Simulation summary

| Compound | Symmetry | Case | measured | Method | Remark | Result |
|---|---|---|---|---|---|---|
| TiW2Si2C5 | R3m | - | - | PBE | - | volume per atom 12.0 Å³/atom |
| ordered Zr0.5Ti0.5O2 | P-4m2 | - | Zr0.5Ti0.5O2 (alloy, Pbcn): band gap = 3.65 eV (diffuse reflectance at room temperature) | HSEsol | - | calculated minimum vertical band gap 3.907 eV |
| ScAlBN3 | P3m1 | - | - | PBEsol | doubtful | hole effective mass (harmonic mean over directions) 1.470 m0 |
| RuPdGe | P4/nmm | - | - | PBE | doubtful: it includes the strain energy of another functional's geometry | ΔEf -0.04 eV per atom |
| Rb2Cs2PI | R-3m | - | - | LDA | - | volume per atom 49.5 Å³/atom |
| Zn4SSe2Te | Pm | - | - | PET-MAD-S 1.6 (machine-learned potential) | without LO-TO splitting | highest-frequency Γ mode without LO–TO splitting 282 cm-1 |
| YSc6AlN8 | C2/m | - | - | PET-OMat-S (machine-learned potential) | - | ΔEf -1.78 eV per atom |
| W3N8 | Cmmm | -1% biaxial strain parallel to (100) | - | rev-vdW-DF2 | - | average DOS within approximately ±0.4 eV of the Fermi level 0.730 states/eV per atom |
| Fe2Co3Pt3 | Pmmm | - | - | MACE-MPA-0 (machine-learned potential) | without LO-TO splitting | highest-frequency Γ mode without LO–TO splitting 221 cm-1 |
| GeSb2Se4 | R3m | - | - | rev-vdW-DF2 | - | volume per atom 26.0 Å³/atom |
| Sc3InAlN5 | Cm | +3.6% biaxial strain parallel to (100) | - | r2SCAN | doubtful | total energy per atom referenced to zero strain 36.14 meV/atom |
| LaTi2BiO6 | R32 | +0.8% biaxial strain parallel to (0001) | - | r2SCAN | - | volume per atom 12.3 Å³/atom |
| Hg3S2Se | P3m1 | - | - | PBE | without LO-TO splitting | highest-frequency Γ mode without LO–TO splitting 252 cm-1 |
| TiNb2N3 | C2/m | - | - | PBEsol | - | average DOS within approximately ±0.4 eV of the Fermi level 0.436 states/eV per atom; Hill-averaged shear modulus GH 162.0 GPa; E_Hill 416.3 GPa |
| HfZrTa2O8 | Pmmm | - | - | MACE-MPA-0 (machine-learned potential) | - | volume per atom 12.5 Å³/atom |
| Ni2CrGaO5 | P63/mmc | - | - | PBE+U | - | maximum atom-resolved spin moment 3.020 μB |
| ordered Ge0.2Si0.8C | P3m1 | - | - | PET-OMat-S (machine-learned potential) | - | lowest q = 0 optical phonon frequency ν_opt (minus sign if imaginary) 129.6 cm-1 |
| NaNbO3 | R3c | - | NaNbO3 (Pbcm): smallest direct gap = 4.45 eV (295 K, spectroscopic ellipsometry) | GW (G₀W₀@PBEsol) | - | calculated minimum vertical band gap 4.274 eV |
| ordered Ge0.125Si0.875 | Pm | - | - | SCAN | - | calculated electronic band gap 0.57 eV |
| L12 Ag3Au | Pm-3m | - | - | PBE | - | lowest q = 0 optical phonon frequency ν_opt (minus sign if imaginary) 92.77 cm-1 |
| NbCoCu | Imma | -1.6% biaxial strain parallel to (001) | - | LDA | - | average DOS within approximately ±0.2 eV of the Fermi level 1.267 states/eV per atom; maximum atom-resolved spin moment 0.000 μB |
| YGaN2 | Pmc21 | - | - | r2SCAN | - | hole effective mass (harmonic mean over directions) 1.054 m0 |
| NaLi2F3 | P21/m | - | - | PBE+D4 | doubtful | hole effective mass (harmonic mean over directions) 3.268 m0 |
| CrPAs | C2/m | sheared by +4.5% between the [010] and [001] axes | - | r2SCAN | - | average DOS within approximately ±0.2 eV of the Fermi level 0.191 states/eV per atom |